Calculated properties

Y4GaN3 (yttrium gallium nitride) (space group P63/mmc), neutral missing nitrogen atom, nitrogen-rich environment by r2SCAN => formation energy E_f 4.26 eV
Sc2TeSe2 (space group Immm) by r2SCAN+rVV10 => bulk modulus B 49 GPa
ScZr4Ir2Cu3Sn5 (space group C2) by HSE06 => calculated bandgap 0.31 eV
Pt2SnGe (platinum tin germanide) (space group P-6m2) by r2SCAN => V/N 18.8 Å3/atom
Ti5N4 (titanium nitride) (space group I4/m), dilute Cu solute by r2SCAN => E_sol(Cu) 2.77 eV, enthalpy of solution of Cu at saturation 2.79 eV, lattice volume change per dissolved copper atom -0.4 Å3, excess of the dissolution enthalpy at saturation over its element-referenced value 0.02 eV
Cs2Nd2Se3S(02-21) slab (space group R-3m) by r2SCAN+rVV10 => surface energy γ 0.58 J m⁻²
K5As4 (space group P21) by r2SCAN+rVV10 => V/N 35.6 Å3/atom
dysprosium(III) oxide (space group P42/nmc) by HSE06 (remark: 4f levels left out) => calculated bandgap 5.02 eV [observed: Dy2O3 (Ia-3): band gap = 4.8 eV]
La-Ir-Ga compound La6IrGa2 (space group P-62m), (0001) face by PBEsol => surface energy γ 0.92 J m⁻²
Gd2GeO5 (space group P21/c) by r2SCAN+rVV10 => Wulff shape elongation 1.42, flatness of the equilibrium crystal shape 1.17, fraction of the Wulff shape covered by the predominant {hkl} family 31 %, Wulff-shape surface energy Σγ_hkl A_hkl/ΣA_hkl 1.05 J m⁻², nanoparticle formation energy (size 5 nm) -3.033 eV per atom, degree of sphericity of the equilibrium crystal habit 0.87
La4O4NF (space group P2/m) by r2SCAN => bulk modulus B 107 GPa
MgV2O6 (space group P-3) by HSE06 => HSE06 Raman shift of the most intense line above 50 cm⁻¹ 848 cm-1, HSE06-calculated scattering efficiency S of the strongest Raman band above 50 cm⁻¹ 1312.7 10⁻⁹ per cm and steradian, sum of HSE06 scattering efficiencies of all Raman peaks above 50 cm⁻¹ excluding longitudinal optical phonons 3018.7 10⁻⁹ per cm and steradian, area of the most intense Raman band as a percentage of the total spectral area (HSE06) 43 %, highest zone-centre vibrational wavenumber from HSE06, excluding the LO shift 887 cm-1 [observed: MgV2O6 (C2/m): highest zone-centre phonon = 925 cm⁻¹ (powder, Raman)]
W4(N2H)(N3)23 (space group P1) by DD-r2SCANH with spin-orbit coupling => calculated bandgap 2.84 eV
Na2LiBa4AgTe4F4 (space group P-4m2) by r2SCAN+rVV10 => E_form -2.38 eV per atom
Eu3(BO3)2 (space group C2/c) by r2SCAN => V/N 13.5 Å3/atom [observed: Eu3(BO3)2 (R-3c): volume = 13.54 Å³/atom (diffraction)]
Y2NiSiCl2 (space group P3m1) by r2SCAN+rVV10 (remark: the magnetic order is undecided) => largest local moment 0.09 μ_B, volume magnetization μ_0M 0.05 T, magnitude of the spin polarisation P at the Fermi energy 51 %